Q: What does r2SCAN give for tetragonal Zn4SSe3 (I-42m)?
A: The average electron effective mass is 0.14 m0.

Task: estimate the r2SCAN result for orthorhombic MoWIrPt5 (Amm2) (m/n superlattice, m = 1, n = 1).
Answer: volume 15.2 A^3/atom

Q: What does BEEF-vdW give for orthorhombic VCrB2 (Amm2) (m/n superlattice, m = 3, n = 3) (remark: doubtful: it includes the strain energy of another functional's geometry)?
A: The heat of formation is -0.68 eV/atom.

Task: estimate the HSE06 result for hexagonal YInCO (P6_3mc).
Answer: volume 15.5 A^3/atom

Task: estimate the r2SCAN result for tetragonal SrAu2Sn2 (P4/nmm).
Answer: volume 25.2 A^3/atom

When Al (Fm-3m) is measured, the bulk modulus is 75 GPa (293 K).
Q: What does HISS give for hcp Al?
A: The bulk elastic modulus is 84 GPa.

Task: estimate the HSE12 result for an ultrathin sheet of LaFI2 (bilayer, 0° twist, I atop I).
Answer: IP 7.37 eV

Task: estimate the SCAN result for tetragonal NiPtAl4 (P4/mmm) (m/n superlattice, m = 1, n = 1) (remark: doubtful: it includes the strain energy of another functional's geometry).
Answer: heat of formation -0.83 eV/atom

Q: What does PET-OMAD-S (machine-learned potential) give for orthorhombic NbVRe2B4 (Amm2)?
A: The heat of formation is -0.56 eV/atom.

Q: What does PET-OMat-S (machine-learned potential) give for tetragonal FeMoCoPt (P4/mmm) (m/n superlattice, m = 2, n = 2)?
A: The bulk elastic modulus is 196 GPa.

Q: What does PET-OMat-S (machine-learned potential) give for tetragonal Tl2Ag2SeS (P4mm) (m/n superlattice, m = 1, n = 1)?
A: The G_VRH is 5.06 GPa, the E_VRH is 14.17 GPa, the maximum phonon frequency at Γ (simulation cell) is 185.2 1/cm and the Hill-averaged Poisson ratio is 0.400.

Q: What does vdW-DF3-opt1 give for trigonal Ga2AlBP3Sb (P3m1) (m/n superlattice, m = 1, n = 1)?
A: The average DOS within approximately ±0.4 eV of the Fermi level is 0.154 states/eV per atom.

Q: What does r2SCAN give for rhombohedral Ta2Nb2C3 (R-3m) (m/n superlattice, m = 2, n = 2)?
A: The heat of formation is -0.73 eV/atom.

Q: What does rSCAN give for BaPdRuSi2 (I-4m2)?
A: The volume is 20.9 A^3/atom.

Task: estimate the HSE06 result for tetragonal AgInS2.
Answer: orientationally averaged effective hole mass (harmonic average) 0.440 m0

Task: estimate the r2SCAN result for tetragonal Zn2SeS (P-4m2) (m/n superlattice, m = 1, n = 1).
Answer: average electron effective mass 0.16 m0

Q: What does r2SCAN give for tetragonal IrSnPb (P4/mmm) (m/n superlattice, m = 2, n = 2)?
A: The heat of formation is -0.11 eV/atom.

Q: What does WC give for orthorhombic Pd4Ag2AlGa (Pmmm) (m/n superlattice, m = 2, n = 2)?
A: The average DOS within approximately ±0.4 eV of the Fermi level is 0.297 states/eV per atom.

Task: estimate the PET-OMat-S (machine-learned potential) result for orthorhombic Ge2AsP (Aem2) (m/n superlattice, m = 4, n = 4).
Answer: volume 19.7 A^3/atom

Task: estimate the MS-PBEl result for orthorhombic CaNiPdGeSi (Pma2) (m/n superlattice, m = 2, n = 2).
Answer: average DOS within approximately ±0.4 eV of the Fermi level 0.496 states/eV per atom

Measurements on NiSi (Pnma) find a band gap of 0 eV (a metal, no gap).
Q: What does HSE06 give for orthorhombic NiSi (Pmmn)?
A: The calculated band-gap energy is 0.00 eV.

Task: estimate the r2SCAN result for orthorhombic Cs2Tl2NiPdSe4 (Pmm2) (m/n superlattice, m = 1, n = 1) (remark: doubtful).
Answer: orientationally averaged effective hole mass (harmonic average) 0.960 m0

Q: What does PBEsol give for orthorhombic Ru6Al5Ge (Cmmm)?
A: The crystal density is 8.510 g/cm3, the average nearest-neighbor distance is 2.561 Å, the a is 4.216 Å, the unit-cell parameter b is 12.65 Å, the c-axis length is 5.958 Å and the average distance from Ru to its 8 nearest neighbors is 2.581 Å.

Q: What does HSE06 give for monoclinic K2AlInSb2 (P2_1/m) (m/n superlattice, m = 4, n = 4)?
A: The average distance from In to its 4 nearest neighbors is 2.913 Å and the average distance from Al to its 4 nearest neighbors is 2.774 Å.